Computed values

When RbAlF4 in P4/mbm is calculated with PBEsol, the ε_s is 7.
We ran r2SCAN on a neutral phosphorus-site vacancy in NbPS in Immm, #71 (periodic cell with 30 atoms) and found that its mean density of states in a window of roughly ±0.4 eV centred on E_F is 0.476 states/eV per atom.
When Al3AsP2O12 in C2, #5 is calculated with PBE, the enthalpy of formation is -2.4 eV per atom.
When wurtzite InN is calculated with PBEsol, the enthalpy of formation is 0.0 eV per atom. As measured, InN (P63mc) has a formation enthalpy of -17.6 kJ/mol, or -0.0912 eV/atom (wurtzite, 298 K).
When a neutral zirconium-site vacancy (next to 2 C and 4 N) in Zr2CN in Pmmm, #47 (biaxially strained by +3% in the (100) plane ({110} in cubic notation), cell of 32 atoms, elemental reference states) is calculated with r²SCAN+SOC (remark: doubtful: it includes the strain energy of another functional's geometry), the defect formation energy is 4.8 eV.
We ran PBE on In2PAs in Cm and found that its enthalpy of formation is -0.2 eV per atom.
When Rb2SnI6 in Fm-3m, #225 is calculated with LDA, the enthalpy of formation is -1.2 eV per atom.
When W2TiMoSe8 in Pmm2, #25 is calculated with PBE+rVV10L (remark: doubtful: it includes the strain energy of another functional's geometry), the enthalpy of formation is -0.7 eV per atom.
We ran WC on epsilon-Ag3Sn in Pmmn, #59 and found that its mean density of states in a window of roughly ±0.2 eV centred on E_F is 0.262 states/eV per atom.
We ran PBEsol on an indium dopant on a manganese site in a sheet of MnNiCl4 (16.7% In-doped) and found that its work function φ is 5.4 eV.
When a lead dopant on a tin site in A15 V3Sn (25% Pb-doped) is calculated with r²SCAN+rVV10 (remark: doubtful), the mean density of states in a window of roughly ±0.4 eV centred on E_F is 1.063 states/eV per atom.
When the (110) facet of antifluorite Na2Te (t_film = 15.5 Å) is calculated with HSE06@PBE, the EA is 2.5 eV.
We ran PBE+D3(BJ) on In4Se3S in P3m1, #156 and found that its elastic stiffness c13 is 13.24 GPa, its elastic stiffness c33 is 39.68 GPa, its elastic stiffness c44 is 9.33 GPa and its polycrystalline Poisson's ratio ν (Hill average) is 0.276.
We ran LDA on the (010) facet of Hf2TiCN2 in Imm2, #44 (t_film = 9.0 Å) and found that its mean density of states in a window of roughly ±0.2 eV centred on E_F is 0.281 states/eV per atom.
When a nanosheet of Hf2SSe2Te in Pm, #6 (thickness 1 layer) is calculated with rev-vdW-DF2 (remark: doubtful), the mean density of states in a window of roughly ±0.2 eV centred on E_F is 0.090 states/eV per atom.
We ran MACE-MPA-0 (machine-learned potential) on a neutral sulfur-site vacancy in Rb4GeS4 in P-43m, #215 (36-atom supercell, elemental reference states) and found that its defect formation energy is 1.7 eV.
When the (010) surface of Cu3In2AlO6 in C2/m (9.6 Å film) is calculated with LDA, the EA is 4.4 eV.
We ran r2SCAN on the (11-20) facet of InGaBi2 in R-3m, #166 (t_film = 8.5 Å) and found that its theoretical band gap is 0.0 eV.
We ran PET-MAD-S 1.6 (machine-learned potential) on the (001) facet of S-phase MgCuAl2 (t_film = 3.5 Å) and found that its surface energy is 1.6 J m⁻².
When the (11-20) facet of WMoN2 in P3m1, #156 (t_film = 7.2 Å) is calculated with PET-OMat-S (machine-learned potential), the surface energy is 1.3 J m⁻².
When a sheet of Ti2Cl3Br3 in Cm (1 layer) is calculated with optB88-vdW (remark: doubtful: it includes the strain energy of another functional's geometry), the enthalpy of formation is -1.7 eV per atom.
When MoGeSi in I4mm, #107 is calculated with PBE, the unit-cell parameter a is 3.277 angstrom and the lattice parameter c is 8.085 angstrom.
We ran PBE on neutral lithium at an interstitial site in c-Si (32-atom supercell, elemental reference states) and found that its defect formation energy is 0.3 eV.
When alpha-quartz GeO2 in P3_221, #154 is calculated with rigid-ion Morse (force field), the V/N is 17 A^3/atom. Experiment gives it a volume of 13.53 Å³/atom (diffraction).